Computed values

Compound & Symmetry & Case & Functional & Remark & Result & measured \\
\hline
tetragonal barium metatitanate & - & cobalt substituting for barium & DD-RSH-CAM & the perfect host is probably unstable at 0 K; less sure for a partly filled d or f shell; the carriers may be the host's own; a charge may not be stable; this method missed its lab check & charge-state transition level (1+/3+) referenced to the VBM 0.93 eV; charge-state transition level (1+/3+) under the CBM 3.41 eV & - \\
Al (aluminium) & Fm-3m & isolated 0.4 nm thick (100) slab, thickness 2 ML, temperature 300 K, current direction [011] & DFT-r2SCAN & not checked against measurements & ballistic conductance normalised to width 8.59 G₀/nm; ballistic conductance per unit cross-sectional area 1.67 ×10¹⁵ S/m²; specific ballistic conductance (G/A) divided by its bulk value 1.22; CRTA conductivity divided by the bulk value at identical τ 1.10 & - \\
SiCl3(ads) → SiCl2(ads) + Cl(ads) on Ni-terminated δ-Ni2Si(100) (axes b < a < c) & - & - & r²SCAN+rVV10//rev-vdW-DF2 & the same calculation in rev-vdW-DF2 missed its lab check & intrinsic activation energy of the surface step, from the adsorbed reactant 0.11 eV & - \\
ZrN (zirconium(III) nitride) & Fm-3m & unsupported Ø 0.62 nm nanowire with [111] axial orientation, made, 20-atom Zr10N10 repeat unit & PBEsol on rescaled r²SCAN geometries & this method missed its lab check on elements' work functions; counted from a Fermi level inside its gap & work function 3.15 eV & - \\
gaseous BF2(OH) & - & name: difluoro(hydroxy)borane & ωB97M-V//ωB97X-D3(BJ) & not checked against measurements & vertical IE 13.85 eV; adiabatic ionisation energy 12.87 eV & - \\
a-Al2O3 with a surface OH coverage of 7.2 per nm² & - & reaction C3H9OSi* + H2 → C3H10OSi + H* at a full inhibitor layer of hexamethyldisilazane (bound by SiMe3(NHSiMe3) + H* → SiC3H9* + SiC3H11N; 2.7 per nm²), 10 Pa gas pressure, 1.11 nm² cell & transition-state theory on rev-vdW-DF2//r²SCAN+rVV10 & r2SCAN+rVV10 missed its lab check on layers' densities and losses; one patch of a glass that a learned potential made; the slab has a lower form & activation energy for reaction out of the adsorbed state from the Arrhenius equation at 250 °C 1.67 eV; log10 of the rate constant from the adsorbed state in s⁻¹ at 250 °C -5.6; log10 of the backward rate constant (s⁻¹) at 250 °C 7.9; EA (Arrhenius) for volatile product desorption at 250 °C 0.97 eV; log10[k_des(product) (s⁻¹)] at 250 °C 9.1; decadic logarithm of the reaction probability per incident molecule at 250 °C -19.0 & - \\
reaction Ir(CO)3(NO)(g) → Ir(CO)2(NO)(g) + CO(g) & - & - & r²SCAN-D4//ωB97X-D3(BJ) & not checked against measurements & 0 K bond dissociation energy 1.60 eV & - \\
wz-AlN:Zn,Hf with 8.33% Zn and 8.33% Hf as percentages of all cation sites & - & (0001) thin film under 0% biaxial strain, one quasirandom Al40Zn4Hf4N48 supercell, monodomain state & DFT (LDA) & not checked against measurements & elastic modulus C11 355 GPa; elastic modulus C12 148 GPa; elastic modulus C13 123 GPa; elastic modulus C33 311 GPa; elastic modulus C44 101 GPa & - \\
gaseous InC12H27O3, the monomer of In2(OtBu)6 & - & from the crystal with space group P-1, 1 formula unit per primitive cell, an ordered model of a disordered crystal & rev-vdW-DF2 & - & net dipole moment 0.00 D; lowest harmonic frequency 18 cm^-1 & - \\
α-quartz SiO2 & P3221 & vacancy of O next to a vacancy of Si, net spin 0 μB at charge +2 and 1 μB at charge +1, in a metastable form at charge +1 & DFT-r2SCAN & one charge is never the lowest (negative U); an unsure charge correction; the carrier changes its orbital on the way; such barriers missed their lab check, and real ones can be far lower & electron capture barrier from Marcus theory (initial charge state +2) 0.38 eV; classical hole capture barrier at charge +1 from the configuration coordinate diagram 0.14 eV; non-radiative hole-capture barrier by Marcus theory, starting from charge state +1 0.02 eV & - \\
WO3 & P21/c & Ta on W's site & DFT-HSE06 & this charge state isn't settled & shortest Ta–O bond length, q = +3 1.79 angstrom; magnitude of the Ta displacement from its lattice site for defect charge +3 0.86 angstrom; shortest Ta–O bond length, q = +2 1.83 angstrom; magnitude of the Ta displacement from its lattice site for defect charge +2 0.57 angstrom; shortest Ta–O bond length, q = -1 1.81 angstrom; magnitude of the Ta displacement from its lattice site for defect charge -1 0.04 angstrom & - \\
dissociative attachment process e + PO(OH) → O + P(OH)⁻ in the gas phase & - & - & r²SCAN-D4//ωB97X-D3(BJ) & not checked against measurements & 0 K thermochemical limit for the reaction 6.45 eV & - \\
a-InGaZnO (In:Ga:Zn = 3:1:1) & - & O atom (bonded to 2 In and 2 Zn; 2.60 Å from the defect) at interstitial H (charge +1; as a hydroxyl; nearest metals In at 2.5 Å, Zn at 2.6 Å, In at 2.8 Å, In at 2.8 Å and Zn at 2.8 Å) & DFT-r2SCAN & not checked against measurements; a learned potential made the glass; includes a lasting rearrangement of the glass; without the cell's charged background, about 0.2 eV higher per unit of positive charge; with the core hole its sign may differ & initial-state oxygen 1s core-electron binding energy minus its mean value in the film without defects 0.17 eV; initial-state O 1s core-level binding energy shift relative to the same atom in the defect-free structure 0.10 eV & - \\
aqueous conversion of [Mn(NH3)5(H2O)]²⁺ (octahedral, sextet) to [Mn(NH3)5]²⁺ (trigonal bipyramidal, sextet) & - & H₂O(l) used to balance the equation & r²SCAN-D4/SMD//B3LYP-D4 with no outer waters & not checked against measurements & standard-state Gibbs free energy change (25 °C) 7.6 kJ/mol & - \\
surface step TiI2* + H* → TiI* + HI* on γ-TiAl(110) terminated by Al & - & - & r²SCAN+rVV10//rev-vdW-DF2 & this method puts whole depositions too far uphill; the energy of spin polarization is rev-vdW-DF2's; the slab's lower magnetic state isn't used & reaction energy with each species adsorbed separately 2.61 eV & - \\
a free-standing (100) film of 6 cation layers cut from polar orthorhombic (Pca21) Hf0.5Zr0.5O2 & - & polar axis c, Hf and Zr in alternate planes, with 2 NH3 taken up on each face per 26 Å² cell & r²SCAN+rVV10 & not checked against measurements; the lowest empty level may be a vacuum state; sensitive to the arrangement of H; the k-mesh can miss a band edge & electron affinity (positive polarization face) 0.48 eV; EA of the negatively polarized surface 1.20 eV; calculated Eg (counting any surface states) 3.11 eV & - \\
Si2H6 on amorphous InGaZnO4 with 6.9 OH/nm² & - & coverage 0.86 per nm², reacted: split into SiH4 (unbound) and SiH2 (on O), 1 Si-Si and 1 Si-H bonds opened and 1 Si-H bond formed & RPBE-D3//r²SCAN+rVV10 & not checked against measurements; electrons probably enter the slab's conduction band, so it's sensitive to the cell and method; one small patch, and a learned potential made the glass; the surface is metastable, as it has a lower form; other products may be lower & reactive adsorption energy relative to the gas-phase molecule (negative = exothermic) -1.20 eV & - \\
dissociative ionization of gaseous SnCl2(NH2)2 to SnCl2(NH2)⁺ + NH2 + 2e⁻ by electron impact & - & - & CCSD(T)//ωB97X-D3(BJ) & not checked against measurements & 0 K thermochemical limit for the reaction 11.10 eV & - \\
amorphous Si3N4 film surface with NH2 and NH site densities of 4.3 and 4.3 nm⁻², respectively & - & reaction N-H* + Ru(EtCp)(NC4H4) → N-Ru(EtCp)* + pyrrole (Ru(EtCp)(NC4H4) = (ethylcyclopentadienyl)(pyrrolyl)ruthenium) at a full inhibitor layer of acetylacetone (enol) (bound by Hacac + NH2* → C5H7O2* + NH3; 3.4 per nm²), less one molecule per cell,, in-plane cell area 1.16 nm² & ωB97M-V//r²SCAN+rVV10 & not checked against measurements; its edge-sharing tetrahedra may be unusually reactive; one patch of a glass that a learned potential made; the slab has a lower form & transition-state energy referenced to the reactants at infinite separation 1.82 eV; activation barrier relative to the adsorbed state 2.83 eV; change in transition-state energy on inhibition, inhibited minus uninhibited, most favourable site on each surface 1.33 eV; energy change of reaction from isolated reactants to adsorbed products 1.28 eV; ΔE, separated reactants → separated products 2.09 eV & - \\
YRh2Si2 & I4/mmm & - & RPBE & - & lattice parameter a 4.0844 angstrom; c lattice constant 10.0589 angstrom & a = 4.018, c = 9.897 Å (powder, X-ray diffraction) \\
sinoite (disilicon dinitride oxide) & - & lithium substituting for silicon & DFT-r2SCAN & the spin is unsure & no. of unpaired e⁻ (charge +3) 0.0; no. of unpaired e⁻ (charge +1) 0.0; no. of unpaired e⁻ (charge 0) 3; no. of unpaired e⁻ (charge -1) 2; no. of unpaired e⁻ (charge -2) 1; no. of unpaired e⁻ (charge -3) 0.0 & - \\
4H-carborundum & - & beryllium substituting for silicon complexed with hydrogen at an interstitial site, 4H polytype, charge -1, nearly C3v symmetry & PBEsol at r²SCAN's lattice & - & H-C bond distance at the defect site 1.099 angstrom; Be-H bond distance at the defect site 1.565 angstrom & - \\
W(CO)6 on clean Cu2O(111) & - & non-dissociative adsorption, θ = 0.81 nm⁻² & r²SCAN+rVV10 & the surface is metastable, as it has a lower form; a bond of the surface opens & net Bader charge of the adsorbate 0.04 e; VL shift upon adsorption -0.18 eV & - \\
zinc-blende aluminium arsenide & - & zirconium substituting for aluminum, charge state +1 & DFT-HSE06 & - & shortest Zr–As distance around Zr (×4) 2.59 angstrom; Zr–As bond-stretching force constant (4 nearest As neighbours) 8.3 eV/Å² & - \\